According to GW (G0W0@PBEsol), BeO (space group #136) ((001) in-plane biaxial strain of -1%) has a theoretical smallest direct gap of 10.11 eV. In experiments on unstrained BeO (P63mc), the band gap is 10.6 eV.

At the PET-OMat-S (machine-learned potential) level, ordered SrSe0.8Te0.2 (space group #87) shows a bulk modulus of 40 GPa.

At the HISS level, monoclinic WO3 (space group #14) (sheared by +3% between the [010] and [001] axes) shows a hole mass (harmonic mean over directions) of 1.502 m_e.

According to PBEsol, Al3YO6 (space group #148) (remark: without LO-TO splitting) has a top optical phonon of 702 cm-1.

At the PBEsol level, hcp Ni ((10-10) in-plane biaxial strain of -1%) shows a density of states within about 0.2 eV of the Fermi level of 2.008 states/eV per atom, a mean Fermi velocity of 1.937 10⁵ m/s, a spin polarisation near the Fermi level of -83.17 %, a largest spin moment on one atom of 0.597 μB, an energy relative to the unstrained cell of 2.699 meV/atom and a mean in-plane stress, positive in tension of -3.920 GPa. When unstrained Ni (Fm-3m) is measured, the ordered moment is 0.62 μB (for Ni, neutron scattering).

At the r2SCAN level, BeHg4Se5 (space group I-4) (-1.6% biaxial strain in the (100) plane) shows a volume of 26.2 Å³/atom.

At the r2SCAN+rVV10 level, Ru4NiAl5 (space group C2/m) shows a volume of 12.9 Å³/atom.

According to HSE06, SbGa2NAs2 (space group Imm2) (remark: doubtful: it includes the strain energy of another functional's geometry) has an energy of formation of 0.10 eV/atom.

According to PET-OMAD-S (machine-learned potential), NiCaCl6 (space group #148) has a bulk modulus of 30 GPa.

According to r2SCAN+SOC, Ru3GaGe2 (space group P6/mmm) (P6/mmm order with 30% unlike pairs) (remark: doubtful: it includes the strain energy of another functional's geometry) has an energy of formation of 0.02 eV/atom.

At the HSE06 level, TiC (space group #194) (at p = 6 GPa) shows a theoretical band gap of 0.00 eV.

According to PET-OMat-S (machine-learned potential), WMo2Ru2 (space group I4mm) has a shear modulus (Hill average) of 66.53 GPa, a Young's modulus (Hill average) of 182.5 GPa, an elastic constant C11 of 304.8 GPa, an elastic constant C12 of 236.0 GPa, an elastic constant C13 of 198.3 GPa and an elastic constant C33 of 272.2 GPa.